formula  space group  case  theory  remark  result  measured
InAg3Sb2  Cmcm  -  rSCAN  -  computed Eg 0.00 eV  -
NaLiCoS2  Cm  -  r2SCAN meta-GGA  -  harmonic average of the effective mass of holes over crystal directions 1.317 m0; G_VRH 28.10 GPa; Young's modulus (Voigt–Reuss–Hill average) 69.84 GPa; maximum local spin moment 2.378 Bohr magnetons; νH 0.243; aggregate compressional wave velocity VP 5.358 km s⁻¹  -
Li2GeSe3  Cm  -  MACE-MPA-0 (machine-learned potential)  -  compression modulus 20 GPa  -
CdLi2SiSe4  I-42m  -  rSCAN  -  electron band mass 0.21 m0  -
VMoZrN3  Imm2  -  RPA@r2SCAN  doubtful: it includes the strain energy of another functional's geometry  formation energy per atom -0.74 eV atom⁻¹  -
RuCo2CuRh2Al6  Pmm2  -  r2SCAN meta-GGA  -  density of electronic states g(E) within roughly 0.4 eV on either side of the Fermi level 0.364 states/eV per atom  -
ordered Sr0.5Ca0.5Sn0.5Ge0.5Se2  P1  -  PET-OMAD-S (machine-learned potential)  -  compression modulus 38 GPa  -
NbAlMo6  P4/mmm  -  PET-OMat-S (machine-learned potential)  without LO-TO splitting  highest-frequency Γ mode without LO–TO splitting 316 cm-1  -
C10H18  P2_1/c  pressurized to 2 GPa  rVV10  -  atomic volume 6.5 Å³ per atom  C10H18 (P21/c) at ambient pressure: volume = 7.68 Å³/atom (100 K, diffraction)
TiAg2Cl6  R-3  constrained to the Ag2ZrCl6 lattice  PET-MAD-S 1.6+D3(BJ) (machine-learned potential)  -  G_VRH 6.54 GPa; Young's modulus (Voigt–Reuss–Hill average) 16.68 GPa; elastic stiffness c11 19.26 GPa; elastic stiffness c12 8.63 GPa; elastic stiffness c13 6.21 GPa; elastic stiffness c33 31.97 GPa  -
PtVSe2Te2  P-3m1  constrained to the TaPtSe2Te2 lattice  PBEsol+SOC  -  density of electronic states g(E) within roughly 0.2 eV on either side of the Fermi level 0.516 states/eV per atom; maximum local spin moment 1.240 Bohr magnetons; highest atom-resolved orbital moment mL in absolute value 0.040 Bohr magnetons  -
pyrochlore Ta2Ca2O7  -  -0.8% strain applied along the [111] axis  PET-MAD-S 1.6 (machine-learned potential)  -  atomic volume 12.8 Å³ per atom  unstrained Ta2Ca2O7 (Fd-3m): volume = 12.67 Å³/atom (diffraction)
Fe2Si  P-3m1  -  PBEsol+DMFT  -  largest screened d-shell local moment in the paramagnetic phase 2.298 Bohr magnetons; largest instantaneous d-electron local moment 2.571 Bohr magnetons  -
HfZrSi2  P4/mmm  +1% uniaxial strain along [100]  SevenNet-l3i5 (machine-learned potential)  without LO-TO splitting  highest-frequency Γ mode without LO–TO splitting 373 cm-1  -
VAgO3  R-3  -  DFT (PBEsol)  -  median of the optical transition energies 3.147 eV  -
Cu2In3Si2  C2/m  -  HSE06 hybrid DFT  doubtful: it relaxed to a cell whose proportions differ from the given one's by over 8%  formation energy per atom 0.23 eV atom⁻¹  -